Simulation summary

crystal	symmetry	case	method	remark	result	lab value
Hf2NiSi2	Immm	on the lattice of Hf2PdSi2	r2SCAN+rVV10	-	DOS within ~0.2 eV of E_F 0.655 states/eV per atom	-
K2CaHfS4	P2/m	-	BEEF-vdW	-	CBM effective mass 0.63 m0	-
CuC2N3	Cmcm	-1% biaxial strain in the (010) plane	rVV10	doubtful: it relaxed to a cell whose proportions differ from the given one's by over 8%; without LO-TO splitting	highest optical phonon frequency at Γ 2361 cm^-1	unstrained CuC2N3 (Cmcm): highest zone-centre phonon = 2294 cm⁻¹ (powder, Raman and infrared spectroscopy)
NaCdBi	F-43m	-	SOGGA	-	calculated band gap 0.00 eV	-